Simulation summary

* Sc5AlN6 in Cmmm, (010) surface, 19.8 Å film: r2SCAN meta-GGA ⟨d_NN⟩ 2.147 Å, film thickness t from the outermost nuclear positions 17.68 Å, minimum nearest-neighbour distance 2.014 Å
* Pt6CrSb in P4/mmm, neutral antisite chromium on the antimony sublattice (CrSb), 32-atom supercell, referenced to the pure elements: DFT (PBEsol) defect formation enthalpy ΔH_f -0.28 eV
* Ni4Pd6RuFe in C2/m: PBEsol+DMFT theoretical E_gap 0.00 eV
* Sn7Co5 in I4mm, ruthenium dopant on a cobalt site (RuCo) (9-fold site), site fraction 1/15: r2SCAN+rVV10 substitution energy E_sub -0.19 eV
* InAl2P2As in P63mc: HISS theoretical E_gap 1.81 eV
* Ag2Rb2GeS4 in C2/c, cadmium dopant on a silver site (CdAg) (site 1 of 2), site fraction 1/8: r2SCAN meta-GGA theoretical largest energy gap near the Fermi level 1.516 eV, theoretical ε(lowest unoccupied) − ε(highest occupied) 0.000 eV
* C11b molybdenum digermanide, sodium dopant on a germanium site (NaGe), site fraction 1/18: r2SCAN+SOC (remark: doubtful: it includes the strain energy of another functional's geometry) substitution energy E_sub 1.90 eV
* PbSi5Ge6 in P3m1, arsenic dopant on a germanium site (AsGe) (site 2 of 6), site fraction 1/18: r2SCAN meta-GGA substitution energy E_sub -0.11 eV
* Ta3WAs4 in Cc: r2SCAN meta-GGA density of electronic states g(E) within roughly 0.4 eV on either side of the Fermi level 0.379 states/eV per atom, mixing energy relative to WAs and TaAs in the Pnma structure -9.348 meV atom⁻¹
* (010)-oriented GaPt3Fe surface in C2/c, 7.2 Å thick: HSEsol magnetic moment 0.87 μ_B/atom
* B20 NiSi in P213, (001) surface, 4.5 Å film: r2SCAN meta-GGA workfunction 4.80 eV [experimental value: NiSi (Pnma): work function = 4.84 eV]
* monoclinic iron(III) arsenate: r2SCAN meta-GGA (remark: not the ground state) largest on-site spin moment 3.973 Bohr magnetons [experimental value: ordered moment = 4.01 μB (for Fe, 4.2 K, time-of-flight neutron powder diffraction)]
* IrCa4O6 in R-3c: HSE06 hybrid DFT theoretical ε(lowest unoccupied) − ε(highest occupied) 0.987 eV, largest on-site spin moment 0.688 Bohr magnetons [experimental value: ordered moment = 0.42 μB (for Ir, taking the moments' arrangement from a calculation, at 4 K, by neutron diffraction, on a powder)]
* TiHfGe2O8 in Pm, sulfur dopant on an oxygen site (SO) (site 7 of 8), site fraction 1/32: r2SCAN+rVV10 (remark: doubtful: the cells may differ in a second way, such as a distortion that only some of them made, so their differences needn't come from the stated change) substitution energy E_sub 3.10 eV
* BaCaZnBi2 in Cmc21, (100) surface, 4.8 Å film: HSE06 hybrid DFT VBM depth below vacuum 3.53 eV
* In2Ni3 in P63/mmc: DFT (PBEsol) elastic constant C33 227.3 GPa, elastic constant C44 46.98 GPa, Poisson's ratio ν_H in the Hill approximation 0.294, longitudinal sound speed in the polycrystalline material 4.745 km s⁻¹, transverse wave speed c_T in a polycrystalline solid 2.563 km s⁻¹, Θ_D (elastic) 346.6 K
* (110)-oriented Zn4Ba3Ge2 surface in C2/m, 16.5 Å thick: HISS workfunction 3.16 eV
* (010)-oriented GaCsCl3 surface in P-1, 19.9 Å thick: HISS+SOC EA 1.38 eV
* HfTaNb4N6 in P-6m2, C substituting for N (next to 3 Nb and 3 Ta), 1 in 24: MS-B86bl density of electronic states g(E) within roughly 0.4 eV on either side of the Fermi level 0.261 states/eV per atom
* Al2Pt7CaSr2 in R-3m: r2SCAN meta-GGA unit-cell edge length a 5.587 Å, c-axis length 25.20 Å
* (10-10)-oriented In3NiPt2La3 surface in P-62m, 19.7 Å thick: HISS workfunction 2.79 eV
* (101)-oriented Al2Co3Mo surface in P4/mmm, 7.9 Å thick: DFT (PBEsol) density of electronic states g(E) within roughly 0.2 eV on either side of the Fermi level 0.831 states/eV per atom
* Au4Mn3 in I4/mmm: r2SCAN meta-GGA (remark: not the ground state) wavenumber of the lowest-lying optical phonon at the Brillouin zone centre (negative if imaginary) 55.56 cm⁻¹
* Pd3Pt4Ir in I4/mmm: HSE06 hybrid DFT theoretical E_gap 0.00 eV
* Zr6SiSb2 in P-62m, (10-10) surface, 6.5 Å film: vdW-DF2 density of electronic states g(E) within roughly 0.2 eV on either side of the Fermi level 1.093 states/eV per atom
* In3AuCa3Ge2 in P31m, neutral antisite gold on the germanium sublattice (AuGe), 27-atom supercell, referenced to the pure elements: AM05 (remark: doubtful: it includes the strain energy of another functional's geometry) defect formation enthalpy ΔH_f -0.23 eV
* In4MnCaS8 in R3m: DFT-LDA (remark: not the ground state) density of electronic states g(E) within roughly 0.4 eV on either side of the Fermi level 0.141 states/eV per atom, spin polarisation near the Fermi level 77.79 %, largest on-site spin moment 4.394 Bohr magnetons
* Zn5PdMg2 in I4/mmm, manganese dopant on a magnesium site (MnMg), site fraction 1/8: r2SCAN meta-GGA (remark: doubtful) net μ_spin per cell 3.345 Bohr magnetons
* BiSn5Y8 in I-4, neutral antisite yttrium on the tin sublattice (YSn) (site 2 of 2), 28-atom supercell, referenced to the pure elements: DFT (PBEsol) defect formation enthalpy ΔH_f 3.74 eV
* (100)-oriented Cu3SrGe2 surface in C2/m, 7.1 Å thick: r2SCAN meta-GGA ⟨d_NN⟩ 2.529 Å, film thickness t from the outermost nuclear positions 5.327 Å, minimum nearest-neighbour distance 2.362 Å
* SrHN in Cmcm: optB88-vdW CBM effective mass 0.31 mₑ
* (11-20)-oriented ScInO3 surface in R3m, 6.8 Å thick: DFT (PBEsol) VBM depth below vacuum 6.15 eV